Calculated properties

[HSE06] MgSn2 (C2/m) (remark: doubtful: it includes the strain energy of another functional's geometry): heat of formation = 0.03 eV per atom
[r2SCAN] monoclinic Te2SeSO8 (#8): lowest zone-center optical phonon frequency (negative if imaginary) = -82.71 cm-1, direction-averaged optical dielectric constant = 4.217, polarization-averaged long-wavelength refractive index = 2.054
[SevenNet-0+D3(BJ) (machine-learned potential)] trigonal gallium bismuth chloride GaBiCl6 (#149): Voigt–Reuss–Hill shear modulus = 5.01 GPa, E_Hill = 13.19 GPa, elastic constant C11 = 30.59 GPa, elastic constant C12 = 15.89 GPa, elastic constant C13 = 1.95 GPa, elastic constant C33 = 17.36 GPa
[PBEsol] cubic NbRuCuAl intermetallic (#216): bulk modulus K = 203 GPa
[SevenNet-0 (machine-learned potential)] Sc2PbZrO6 (R3): bulk modulus K = 135 GPa
[LDA] tetragonal NbPt intermetallic (#123): lowest zone-center optical phonon frequency (negative if imaginary) = 147.1 cm-1
[r2SCAN] cubic Rb2LiAsF6 (#225): V/N = 14.6 Å3/atom
[PBEsol+D3(BJ)+SOC] monoclinic ordered In0.25Ga0.25Al0.5P0.5Sb0.5 (#3): longitudinal acoustic velocity (polycrystalline average) = 4.933 km/s, polycrystalline transverse sound velocity = 2.677 km/s, θ_D^el = 304.8 K
[AM05] BaSnSeO6 (P312): direction-averaged optical dielectric constant = 3.533, polarization-averaged long-wavelength refractive index = 1.880, signed birefringence (n_ε − n_ω) = -0.142
[rVV10] Si3GeS8 (P1): V/N = 23.5 Å3/atom
[MACE-MPA-0 (machine-learned potential)] triclinic scandium lanthanum gallium oxide Sc4La3GaO12 (#2): bulk modulus K = 122 GPa
[LDA] cubic lithium niobium osmium germanide LiNbOsGe (#216): V/N = 14.0 Å3/atom
[HSE06] Ga2O3 (Pbcn), +1% uniaxial strain along [001] (remark: without LO-TO splitting): highest Γ-point phonon frequency = 729 cm-1; vs lab value: unstrained Ga2O3 (β, C2/m): highest zone-centre phonon = 772 cm⁻¹ (298 K, Ag(10), highest Raman-active mode)
[AM05] tetragonal ScTi5W2Zn4 intermetallic (#139) (remark: doubtful: it includes the strain energy of another functional's geometry): heat of formation = -0.17 eV per atom
[PBEsol+DMFT] tetragonal WNbGeSi3 (#123): maximum dynamically screened moment of a d shell in the paramagnetic state = 0.129 Bohr magnetons, largest instantaneous d-shell magnetic moment = 1.716 Bohr magnetons, mass enhancement factor = 1.043
[r2SCAN] rhombohedral ordered In0.5Ga2.5BP4 (#160) (remark: without LO-TO splitting): highest Γ-point phonon frequency = 727 cm-1
[PBEsol] trigonal Sn3Mg3S5Te (#156) (remark: without LO-TO splitting): highest Γ-point phonon frequency = 357 cm-1
[PBEsol] tetragonal ZrIn2Ga intermetallic (#139): lowest zone-center optical phonon frequency (negative if imaginary) = 88.38 cm-1, basal-plane ρ_e-ph at 300 K = 11.12 μΩ cm, ρ_ph(300 K) along c = 11.83 μΩ cm, dimensionless electron–phonon coupling λ_el-ph = 0.205, electronic mean free path ℓ at 300 K = 16.00 nm
[r2SCAN] NaLi3B2F10 (C2/m) (remark: doubtful: two programs disagree under PBEsol): c lattice constant = 5.462 Å
[r2SCAN] Ca4SeSF4 (Cmmm): directionally averaged hole effective mass (harmonic mean) = 0.806 m0, largest normal-mode wavenumber at the simulation cell's Brillouin-zone center = 410.0 cm-1, mixing enthalpy with respect to I4/mmm Ca2SeF2 and I4/mmm Ca2SF2 = 3.153 meV atom⁻¹
[optB88-vdW] rhombohedral RuPt4 intermetallic (#166): V/N = 15.3 Å3/atom
[HSE06] orthorhombic strontium tin sulfide Sr2SnS4 (#40): heat of formation = -1.54 eV per atom
[rVV10] 2H-niobium(IV) sulfide, +4.5% shear strain between [1-100] and [0001] (remark: without LO-TO splitting): highest Γ-point phonon frequency = 386 cm-1; vs lab value: unstrained NbS2 (3-layer polytype, R3m): highest zone-centre phonon = 450 cm⁻¹ (Raman spectroscopy)
[PET-OMat-S (machine-learned potential)] monoclinic Sn2GePb5 (#6), +4.5% biaxial strain in the (001) plane, other dimensions held: strain energy E_s = 30.79 meV atom⁻¹, avg. in-plane stress (+ = tension) = 2.562 GPa
[OFR2] trigonal barium lutetium selenide BaLu2Se3 (#164): average DOS within approximately ±0.2 eV of the Fermi level = 0.416 states/eV per atom
[PBEsol] tetragonal Ti2N2O (#139): lowest zone-center optical phonon frequency (negative if imaginary) = 201.5 cm-1
[PBEsol] orthorhombic ordered InGaGeTe1.5Se1.5 (#38): heat of formation = -0.24 eV per atom
[HSE06] In4GaN5 (R-3m), on the lattice of Sc4GaN5: calculated E_gap = 2.11 eV; vs lab value: Ga0.2In0.8N (alloy, P63mc): band gap = 0.98 eV (film, 10 K, photoluminescence)
[r2SCAN] orthorhombic ordered MoGe0.5Si1.5 (#25), on the lattice of Ti2GeSi3: nearest-neighbor distance averaged over all atoms = 2.639 Å, mean distance d_avg of the 12 nearest atoms from the Mo site = 2.743 Å
[r2SCAN] tetragonal ordered Rb0.5Li0.5HCl2 (#97): V/N = 22.6 Å3/atom
[LDA] monoclinic Rb2YScSe3S (#6): mixing enthalpy with respect to P2/m Rb2YScSe4 and P2/m Rb2YScS4 = 1.146 meV atom⁻¹
[PBEsol] MgTaN2 (P4/mmm): average DOS within approximately ±0.2 eV of the Fermi level = 0.178 states/eV per atom, Fermi velocity averaged over the Fermi surface = 9.511 10⁵ m/s, polarization-averaged intraband plasma energy = 6.823 eV, ab-plane unscreened plasma frequency = 6.956 eV, c-axis unscreened plasma energy = 6.549 eV, orientation-averaged ρλ product = 10.78 10⁻¹⁶ Ω m²